Relaxed structures from a DFT study of Ir on Hf's site in HfS2 (P-3m1)

They can include metastable forms and reference structures, such as a clean host or a free molecule. Learned potentials proposed many of the starting structures, and made any amorphous part.

A periodic cell (Hf17IrS36, charge -1), relaxed in DD-RSH-CAM:
54
Lattice="10.8913 0 0 5.4457 9.4321 0 0 0 11.7602" pbc="T T T"
Hf 7.355 0.001 -0.001
Ir 10.888 0.017 0.002
Hf 9.114 3.095 0.001
Hf 3.686 6.347 0.003
Hf 10.908 6.302 0.045
S 10.884 2.001 1.415
S 3.626 2.086 1.419
S 7.263 2.099 1.422
S 5.458 5.234 1.43
S 9.078 5.238 1.432
S 12.724 5.234 1.421
S 7.152 8.43 1.397
S 10.895 8.409 1.42
S 14.628 8.443 1.415
S 1.818 1.049 4.45
S 9.073 1.05 4.447
S 5.45 1.055 4.448
S 3.636 4.192 4.447
S 7.258 4.188 4.446
S 10.893 4.19 4.442
S 5.446 7.335 4.448
S 9.075 7.337 4.444
S 12.712 7.337 4.439
Hf 3.635 0.003 5.881
Hf 10.89 0 5.88
Hf 1.818 3.145 5.88
Hf 5.446 3.146 5.888
Hf 9.076 3.144 5.88
Hf 3.632 6.288 5.88
Hf 7.259 6.284 5.88
Hf 10.897 6.288 5.872
Hf 12.708 9.431 5.879
S 3.631 2.097 7.321
S 7.263 2.093 7.318
S 10.893 2.099 7.31
S 5.444 5.242 7.321
S 9.082 5.243 7.311
S 12.706 5.242 7.313
S 7.264 8.382 7.308
S 10.893 8.38 7.313
S 14.521 8.381 7.313
S 1.718 0.995 10.349
S 5.448 1.025 10.344
S 9.174 1.012 10.348
S 3.616 4.207 10.339
S 7.269 4.196 10.331
S 10.894 4.201 10.332
S 9.086 7.325 10.323
S 12.718 7.334 10.334
S 5.464 7.456 10.372
Hf 5.436 3.134 11.714
Hf 12.663 3.079 11.758
Hf 7.252 6.318 11.759
Hf 8.994 9.413 11.758

A periodic cell (Hf17IrS36, net moment 1 μB), relaxed in DD-RSH-CAM:
54
Lattice="10.8913 0 0 5.4457 9.4321 0 0 0 11.7602" pbc="T T T"
Ir 10.891 0.004 0.002
Hf 9.092 3.123 -0.001
Hf 10.903 6.3 0.018
Hf 14.534 6.321 0.038
Hf 12.755 9.425 0.036
S 10.893 1.968 1.387
S 3.614 2.091 1.42
S 7.267 2.108 1.435
S 5.455 5.236 1.436
S 9.066 5.238 1.431
S 12.701 5.222 1.431
S 10.874 8.401 1.429
S 14.62 8.439 1.427
S 7.144 8.453 1.382
S 1.821 1.047 4.437
S 9.08 1.047 4.447
S 5.454 1.053 4.447
S 3.642 4.19 4.447
S 7.263 4.188 4.447
S 10.897 4.187 4.433
S 5.45 7.334 4.446
S 9.079 7.337 4.434
S 12.718 7.339 4.437
Hf 0.007 -0.001 5.88
Hf 1.821 3.143 5.877
Hf 5.451 3.143 5.892
Hf 9.084 3.142 5.879
Hf 3.637 6.287 5.881
Hf 7.267 6.288 5.88
Hf 10.898 6.287 5.867
Hf 9.082 9.431 5.877
Hf 12.713 9.431 5.883
S 3.631 2.091 7.321
S 7.271 2.094 7.325
S 10.899 2.097 7.313
S 5.452 5.243 7.325
S 9.087 5.242 7.312
S 12.707 5.239 7.312
S 7.27 8.383 7.313
S 10.895 8.377 7.312
S 14.529 8.383 7.321
S 1.718 0.995 10.337
S 5.466 1.037 10.331
S 3.631 4.215 10.331
S 7.268 4.198 10.325
S 10.879 4.201 10.323
S 9.068 7.329 10.325
S 12.721 7.347 10.34
S 9.19 0.984 10.372
S 5.44 7.471 10.376
Hf 3.594 0.008 11.724
Hf 1.8 3.107 11.722
Hf 5.435 3.133 11.742
Hf 7.243 6.309 11.757

A periodic cell (Hf17IrS36, charge +1), relaxed in DD-RSH-CAM:
54
Lattice="10.8913 0 0 5.4457 9.4321 0 0 0 11.7602" pbc="T T T"
Hf 7.227 6.347 0.009
Hf 3.723 6.429 0.002
Hf 5.513 3.134 0.055
Hf 9.124 9.425 0.267
S 11.155 1.719 0.879
S 9.096 5.126 1.321
S 7.434 2.123 1.381
S 5.464 5.249 1.449
S 3.647 2.209 1.485
S 12.69 5.307 1.465
S 7.058 8.325 1.451
S 10.905 8.357 1.534
S 14.465 8.32 1.556
S 1.824 1.058 4.438
S 5.454 1.065 4.442
S 9.092 1.064 4.432
S 3.645 4.197 4.448
S 10.898 4.193 4.428
S 9.071 7.344 4.436
S 12.72 7.344 4.432
S 7.266 4.202 4.45
S 5.459 7.34 4.452
Hf 0.008 0.008 5.88
Hf 3.642 0.008 5.878
Hf 7.271 0.009 5.873
Hf 1.824 3.155 5.879
Hf 5.456 3.153 5.892
Hf 9.083 3.155 5.881
Hf 3.641 6.298 5.88
Hf 7.268 6.298 5.889
Hf 10.898 6.299 5.863
S 3.634 2.099 7.33
S 7.275 2.095 7.324
S 10.902 2.104 7.322
S 5.451 5.25 7.328
S 9.094 5.252 7.317
S 12.708 5.253 7.31
S 7.272 8.403 7.327
S 10.904 8.389 7.309
S 14.526 8.394 7.308
S 7.223 4.181 10.223
S 5.435 7.237 10.207
S 9.133 0.859 10.306
S 3.732 4.206 10.284
S 10.979 4.271 10.27
S 12.719 7.348 10.322
S 5.348 1.004 10.442
S 9.034 7.49 10.386
S 1.364 1.085 10.858
Hf 9.037 3.18 11.486
Hf 2 3.46 11.732
Hf 10.856 6.34 11.719
Ir 5.214 9.019 11.757
Hf 12.795 9.427 11.753
